compound; symmetry; system; theory; remark; result; experiment
W6PtAg; Pm-3; -; DFT (PBEsol); -; volume 15.6 Å³ per atom; -
Ti4Ru3Al; P4/mmm; -; PET-OMAD-S (machine-learned potential); -; lowest optical phonon at the zone centre (negative if imaginary) 89.27 cm⁻¹; -
β-ZrSi; Cmcm; -; OFR2; -; volume 17.4 Å³ per atom; volume = 17.49 Å³/atom (diffraction)
Cd2Hg2SeTe3; R3m; -; SCAN; doubtful: it includes the strain energy of another functional's geometry; formation energy -0.33 eV per atom; -
Ga2B3P5; Imm2; -; DFT (r2SCAN); -; volume 14.7 Å³ per atom; -
Hf3Te2; I4/mmm; biaxial ε_∥ = +1.5%, (001) plane; optB88-vdW; -; "density of states within about 0.2 eV of the Fermi level 0.589 states/eV per atom; energy relative to the unstrained cell 7.115 meV/atom; mean in-plane stress, positive in tension 2.910 GPa"; -
K6B2Sb3As; P1; -; DFT (r2SCAN); -; electron effective mass 0.71 electron masses; -
AuNbF6; Fm-3m; -; PBE0; -; volume 21.8 Å³ per atom; -
3R-YCuO2; -; biaxial ε_∥ = +1%, (11-20) plane; DFT (r2SCAN); -; "energy relative to the unstrained cell 2.502 meV/atom; mean in-plane stress, positive in tension 2.600 GPa"; -
SrLa2Ga3; P4/mmm; -; DFT (r2SCAN); -; volume 27.7 Å³ per atom; -
MnHfCl6; R-3; -; r²SCAN+rVV10; -; magnetic moment 0.62 μB per atom; -
Mg2Hg2Se3S; Pm; -; DFT (PBEsol); -; "transverse speed of sound in a polycrystal 1.628 km/s; elastic Debye temperature 182.9 K"; -